First-principles data

With DFT-r2SCAN, we obtain for RhAl3 (space group Cmcm, No. 63) a bulk modulus K of 145 GPa. Calculations on ordered ZnSe0.75S0.25 (space group P-43m, No. 215) with PET-MAD-S 1.6 (machine-learned potential) yield a volume per atom of 21.9 Å^3/atom. With EAM (force field), we obtain for AgPd2Pt5 (space group Amm2, No. 38) a bulk modulus K of 248 GPa. Calculations on Sn2MnTe4 (space group C2/m) with MGGAC yield a DOS within ~0.4 eV of EF of 0.390 states/eV per atom, a spin polarisation near the Fermi level of 1.69 % and a maximum atom-resolved spin moment of 4.286 μB. With DFT-PBEsol, we obtain for Ni6Ga4AlTl (space group I4/mmm, No. 139) a DOS within ~0.4 eV of EF of 0.438 states/eV per atom, a modulus of rigidity (Hill average) of 47.13 GPa, a modulus of elasticity (Hill average) of 128.9 GPa, a stiffness matrix element C11 of 258.2 GPa, a stiffness matrix element C12 of 94.53 GPa and a stiffness matrix element C13 of 133.2 GPa. Calculations on dicobalt silicide (Co2Si) (space group Fm-3m, No. 225) with DFT-PBEsol yield a volume per atom of 11.8 Å^3/atom. In the lab, Co2Si (Pnma) shows a volume of 10.89 Å³/atom (diffraction). With DFT-PBEsol, we obtain for CsLiZnF6 (space group P312, No. 149) a volume per atom of 16.2 Å^3/atom. With SevenNet-l3i5 (machine-learned potential), we obtain for Na6OTe2 (space group Fm-3m, No. 225) a longitudinal sound speed in the polycrystalline material of 3.583 km/s, a vt (polycrystal) of 2.066 km/s and a Debye temperature ΘD from the average sound velocity of 232.3 K. With DFT-HSE06, we obtain for CaAu2Al (space group P63/mmc, No. 194) a bulk modulus K of 60 GPa. With DFT-HSE06, we obtain for MgLaY (space group Cmcm, No. 63) a calculated energy band gap of 0.00 eV. With DD-r²SCANH, we obtain for GaNbO4 (space group I-4m2) (on the lattice of AlNbO4) a calculated energy band gap of 3.77 eV. Calculations on CaLa2HfO6 (space group R3, No. 146) with SevenNet-l3i5 (machine-learned potential) (remark: without LO-TO splitting) yield a top zone-centre optical mode of 631 cm^-1. With DFT-r2SCAN, we obtain for AlBP2 (space group Pmc21, No. 26) a calculated density of 2.620 g/cm^3, a nearest-neighbor distance averaged over all atoms of 2.086 angstrom, a mean nearest-neighbour (NN) distance of boron for a coordination number of 4 of 2.031 angstrom and a mean nearest-neighbour (NN) distance of aluminum for a coordination number of 4 of 2.334 angstrom. With PET-OMat-S (machine-learned potential), we obtain for RbYSe2 (space group R3m, No. 160) a formation enthalpy of -1.74 eV/atom. Calculations on KNaTl2I4 (space group P2/m, No. 10) (uniaxially strained by -1.5% along [100]) with DFT-PBEsol yield a volume per atom of 39.5 Å^3/atom. Calculations on Ba3SiO (space group Imma) with WC yield a calculated energy band gap of 0.00 eV. In experiments on Ba3SiO (orthorhombic inverse perovskite, Pnma), the band gap is 0.62 eV (ceramic, 300 K, diffuse reflectance). Calculations on Y3ZnGa3Ge2 (space group P-62m, No. 189) with HSE12 yield a DOS within ~0.2 eV of EF of 0.226 states/eV per atom. Calculations on MnAuGa (space group P63/mmc, No. 194) with rev-vdW-DF2+SOC yield a DOS within ~0.2 eV of EF of 0.588 states/eV per atom, a maximum atom-resolved spin moment of 3.384 μB and a maximum magnitude of the site-projected orbital moment of 0.019 μB. With DFT (LDA), we obtain for LaAlPAs (space group P-4m2, No. 115) a calculated energy band gap of 0.00 eV. With DFT-PBEsol, we obtain for SrCaPdGa (space group Amm2, No. 38) a DOS within ~0.2 eV of EF of 0.623 states/eV per atom, an avg. Fermi velocity vF of 4.396 10⁵ m/s, a modulus of rigidity (Hill average) of 16.80 GPa, a modulus of elasticity (Hill average) of 43.43 GPa, a Drude plasma energy ħω_p averaged over directions of 3.950 eV and a mean ρ0 × λ over crystal directions of 17.33 10⁻¹⁶ Ω m². Calculations on Heusler VNi2Ga with DFT (LDA) yield a stiffness matrix element C44 of 122.1 GPa and a polycrystalline Poisson's ratio ν (Hill average) of 0.414. With mBEEF, we obtain for LaCo2Si2 (space group Fmmm) a DOS within ~0.4 eV of EF of 0.621 states/eV per atom. Calculations on NbRuRhCu (space group Pmmm) with optB88-vdW yield a DOS within ~0.2 eV of EF of 0.977 states/eV per atom and an avg. Fermi velocity vF of 2.699 10⁵ m/s. Calculations on BaSrCu2As2 (space group P-3m1) with MACE-MPA-0 (machine-learned potential) yield a volume per atom of 24.2 Å^3/atom. With AM05, we obtain for ordered Ta0.5Nb0.5N (space group Fmmm, No. 69) a calculated energy band gap of 0.00 eV. With AM05, we obtain for Li3Ta2NbO9 (space group Cmmm, No. 65) a calculated energy band gap of 2.04 eV. With PET-OMat-S (machine-learned potential), we obtain for Cu3Sn4 (space group C2/m, No. 12) (remark: without LO-TO splitting) a top zone-centre optical mode of 170 cm^-1. Calculations on ZnGaAlSeS2Te (space group P1, No. 1) with DFT-PBEsol yield a formation enthalpy of -0.69 eV/atom. Calculations on Ba2BiBr (space group C2/m, No. 12) with DFT-r2SCAN yield a highest zone-center phonon frequency of the computed cell of 103.5 cm^-1. Calculations on Hf2PS2 (space group R-3m, No. 166) with optB88-vdW yield a DOS within ~0.2 eV of EF of 0.324 states/eV per atom. Calculations on Cs2LiAgThO4 (space group Cm, No. 8) with r²SCAN+D4 yield a formation enthalpy of -2.17 eV/atom. With DFT-PBEsol, we obtain for ZnLaSn (space group P4/nmm) a DOS within ~0.2 eV of EF of 0.536 states/eV per atom, a modulus of rigidity (Hill average) of 29.03 GPa, a modulus of elasticity (Hill average) of 75.62 GPa, a stiffness matrix element C11 of 92.05 GPa, a stiffness matrix element C12 of 39.71 GPa and a stiffness matrix element C13 of 50.66 GPa.